Simulation summary

Compound; Space group; measured; Theory; Result
Be2SrF6; Fmm2; -; DFT-HSE06; calculated smallest direct gap 9.90 eV
W2BiNaO8; P-1; W2BiNaO8 (alloy, I41/a): band gap 3.6 eV (10 K, optical transmission); DFT-HSE06; "calculated smallest direct gap 4.60 eV; calculated band gap including spin-orbit coupling 4.11 eV; density 7.39 g/cm3; decomposition energy (negative if stable) 0 meV/atom"
AgNaS; C2/m; -; DFT-HSE06; calculated smallest direct gap 3.00 eV
LiSi2N3; Cmc21; -; DFT-HSE06; calculated smallest direct gap 6.97 eV
Fe2ClF5; Imm2; -; r2SCAN+U; calculated smallest direct gap 2.74 eV
BiCs4Cl; I41/amd; -; DFT-HSE06; calculated smallest direct gap 0.78 eV
MnWO4; F-43m; MnWO4 (huebnerite, P2/c): density 7.12 g/cm³ (natural mineral); DFT-HSE06; "calculated smallest direct gap 5.22 eV; density 3.03 g/cm3"
rhombohedral perovskite CsGeCl3; -; CsGeCl3 (hexagonal): density 3.15 g/cm³ (298 K); HSEsol; "calculated smallest direct gap 2.57 eV; density 3.32 g/cm3; decomposition energy (negative if stable) -19 meV/atom"